DFT results

When an atomically thin sheet of NdOI (P4/nmm, #129) (1L) is calculated with DFT-HSE06, the largest single-site spin moment (m_max) is 2.834 μB.
We ran DFT-r2SCAN on lanthanum nickel phosphide (LaNi2P2) (I4/mmm, #139) and found that its near-Fermi-level density of states (DOS, window half-width ≈ 0.4 eV) is 0.446 states/eV per atom.
When YHg (Pm-3m) is calculated with PET-MAD-S 1.6 (machine-learned potential), the mean atomic volume is 25.7 Å³/atom. Measurements on it find a volume of 24.92 Å³/atom (diffraction).
When aluminum indium gallium nitride (Al3In2Ga3N8) (P-4, #81) is calculated with DFT-PBE, the calculated Eg is 1.63 eV.